MACE-MPA-0 (machine-learned potential) run on Ga2STe2 (Cm, no. 8) finished: volume = 30 Å^3/atom
PET-OMat-S (machine-learned potential) run on Ti2Ga (P-62m, no. 189) finished: volume = 17 Å^3/atom [measured: Ti2Ga (P63/mmc): volume 16.15 Å³/atom (diffraction)]
PET-OMAD-S (machine-learned potential) run on Sn3SSe2 (C2/c, no. 15) finished: volume = 25 Å^3/atom
LDA run on InBiS2 (R3m, no. 160) finished: volume = 25 Å^3/atom
PBEsol run on chalcopyrite ZnSiP2 (I-42d, no. 122) finished: volume = 19 Å^3/atom
SevenNet-l3i5 (machine-learned potential) run on AgAl3As2Se2 (P-4m2, no. 115) finished: volume = 25 Å^3/atom
SevenNet-0 (machine-learned potential) run on InZrF5 (Imm2) (remark: doubtful) finished: volume = 22 Å^3/atom
vdW-DF3-opt1 run on ordered YTiSi0.75Ge0.25 (I4mm, no. 107) finished: volume = 20 Å^3/atom
PET-MAD-S 1.6 (machine-learned potential) run on Zn2Pb2BiAsSb2 (P1, no. 1) finished: volume = 32 Å^3/atom
HSE06 run on ZrNbSb (I4/mmm), +1% biaxial strain in the (100) plane finished: volume = 21 Å^3/atom
HSE06 run on CsCl-type LiPd (Pm-3m, no. 221), +1% biaxial strain in the (111) plane finished: volume = 13 Å^3/atom [measured: unstrained LiPd (Pm-3m): volume 13.19 Å³/atom (diffraction)]
r2SCAN run on YAlSi (P-62m) finished: volume = 19 Å^3/atom [measured: YAlSi (Cmcm): volume 19.57 Å³/atom (diffraction)]
SevenNet-0 (machine-learned potential) run on ordered BaLaAgSe0.5S2.5 (Cm, no. 8) finished: volume = 28 Å^3/atom
PBEsol run on La3FeSb (P4mm) finished: volume = 27 Å^3/atom
PET-MAD-S 1.6 (machine-learned potential) run on Y2Ga2AlN5 (R3m, no. 160) finished: volume = 14 Å^3/atom
HSE06 run on TiV2CN2 (P3m1, no. 156) finished: volume = 9 Å^3/atom
HSE06 run on Si5C3 (R3m, no. 160), +1% uniaxial strain along [0001] finished: volume = 12 Å^3/atom
AM05 run on Li9NS3 (Pm-3m, no. 221) finished: volume = 13 Å^3/atom
r2SCAN+D4 run on ordered Ba3Mg0.5Zn0.5O4 (R32, no. 155) finished: volume = 19 Å^3/atom
PBEsol run on ordered Sn0.5Ge0.5 (P3m1, no. 156), at 1.5 GPa finished: volume = 28 Å^3/atom
PET-OMat-S (machine-learned potential) run on Nb4Mn (I4/m, no. 87) finished: volume = 17 Å^3/atom
r2SCAN run on tetragonal WO3 (P4/ncc) finished: volume = 14 Å^3/atom [measured: volume 13.74 Å³/atom (diffraction)]
r2SCAN+rVV10 run on Ba2Fe2Rh2SbAs3 (C2) finished: volume = 21 Å^3/atom
HSE06 run on CoSi2 (I4/mcm, no. 140) finished: volume = 12 Å^3/atom [measured: CoSi2 (Fm-3m): volume 12.87 Å³/atom (diffraction)]